First-principles data

Mg4CdS5 (P3m1)
functional: r²SCAN
formation energy: -1.48 eV per atom

InRhCa2 (Cm)
functional: r²SCAN+rVV10
formation energy: -0.36 eV per atom

Gd1.25Y0.75O3 (Ia-3), statistically disordered mixed crystal
functional: r²SCAN
formation energy: -3.78 eV per atom

YAl0.75V0.25O3 (Pnma), statistically disordered mixed crystal
functional: r²SCAN+U
formation energy: -3.61 eV per atom

Ca2Ga2O5 (Ima2)
functional: r²SCAN
formation energy: -2.63 eV per atom

Hf0.5Zr0.5O2 (Pbca), random alloy
functional: r²SCAN
formation energy: -3.76 eV per atom

CoNiMnSn (Fm-3m), statistically disordered mixed crystal
functional: r²SCAN
formation energy: -0.21 eV per atom

MnVAs (P4/nmm)
functional: r²SCAN
formation energy: -0.50 eV per atom

β-TeO3
functional: r²SCAN
formation energy: -0.93 eV per atom
measured: formation enthalpy = -348 kJ/mol, or -0.902 eV/atom (298 K)

Pd0.533Cu0.467RhO2 (R-3m), statistically disordered mixed crystal
functional: r²SCAN
formation energy: -0.75 eV per atom

CoNiS4 (C2/m)
functional: r²SCAN+rVV10
formation energy: -0.38 eV per atom

GeSb4Se4 (P-3m1)
functional: r²SCAN+rVV10
formation energy: -0.18 eV per atom

Mo3SSe3 (R-3), random alloy
functional: r²SCAN
formation energy: -0.65 eV per atom

GaZn2F8 (P-1)
functional: r²SCAN+rVV10
formation energy: -2.39 eV per atom

WSe1.25S0.75 (P6_3/mmc), statistically disordered mixed crystal
functional: r²SCAN+rVV10
formation energy: -0.72 eV per atom

K3OBr (Pm-3m)
functional: r²SCAN+rVV10
formation energy: -1.52 eV per atom

Y0.5Sc0.5Se (Fm-3m), statistically disordered mixed crystal
functional: r²SCAN
formation energy: -1.89 eV per atom

YLaO3 (Ibca)
functional: r²SCAN
formation energy: -3.75 eV per atom

NpHgCl5 (P-1)
functional: r²SCAN+rVV10
formation energy: -1.74 eV per atom

Ba0.65Sr0.35WO4 (I4_1/a), statistically disordered mixed crystal
functional: r²SCAN
formation energy: -2.87 eV per atom

AlFeCo2 (Fm-3m)
functional: r²SCAN
formation energy: -0.39 eV per atom
measured: AlFeCo2 (alloy, Pm-3m): formation enthalpy = -90 kJ/mol, or -0.2332 eV/atom (298 K, high-temperature direct synthesis calorimetry)

chalcopyrite GaCuTe2 (I-42d)
functional: r²SCAN+rVV10
formation energy: -0.32 eV per atom
measured: formation enthalpy = -168.2 kJ/mol

Al2GdSi2 (P-3m1)
functional: r²SCAN
formation energy: -0.41 eV per atom

GeS1.781Se0.219 (I-42d), statistically disordered mixed crystal
functional: r²SCAN+rVV10
formation energy: -0.39 eV per atom

TlOBr (Pmmn)
functional: r²SCAN+rVV10
formation energy: -0.73 eV per atom

Sc3Se2S2 (C2/m)
functional: r²SCAN
formation energy: -2.09 eV per atom

C8H8O4Zn (P-1)
functional: r²SCAN+rVV10
formation energy: -0.50 eV per atom

matlockite-type SmOCl
functional: r²SCAN
formation energy: -3.43 eV per atom
measured: formation enthalpy = -994.9 kJ/mol (powder, average of published experimental values)

ZnMgPN3 (Cmc2_1), statistically disordered mixed crystal
functional: r²SCAN
formation energy: -0.83 eV per atom

AgAlSe0.208S1.792 (I-42d), statistically disordered mixed crystal
functional: r²SCAN
formation energy: -0.89 eV per atom

ZnMgSi2As4 (I-4)
functional: r²SCAN
formation energy: -0.34 eV per atom

NbTi5C5 (C2/m)
functional: r²SCAN
formation energy: -0.91 eV per atom